RaCo2V2O8 [I4_1/acd]; r2SCAN+U; volume: 12.8 Å³/atom
Pt2CdSb [Pbcm]; r2SCAN+rVV10; volume: 20.1 Å³/atom
ordered HfSe1.5S1.5 [Pm]; optB88-vdW; volume: 22.8 Å³/atom
ordered In0.75Ga0.25Sb [P-43m]; r2SCAN+rVV10; volume: 33.0 Å³/atom
LuSc2N3 [Immm]; hybrid DFT (HSE06); volume: 12.0 Å³/atom
TaCo4Ni15 [P4/mmm]; DFT (r2SCAN); volume: 10.9 Å³/atom
CaZrSi2O7 [C2]; DFT (r2SCAN); volume: 12.4 Å³/atom [experiment: volume 12.38 Å³/atom (diffraction)]
RuCuGe24Si32P6 [P1]; r2SCANh; volume: 20.6 Å³/atom
pyrite-type GeN2 [Pa-3]; r2SCAN+rVV10; volume: 8.5 Å³/atom
Sc2TlP [R-3m]; hybrid DFT (HSE06); volume: 22.0 Å³/atom
CaCo2As2 [I4/mmm]; revTPSS; volume: 15.8 Å³/atom
CuAu6In3 [R-3]; DFT (r2SCAN); volume: 18.9 Å³/atom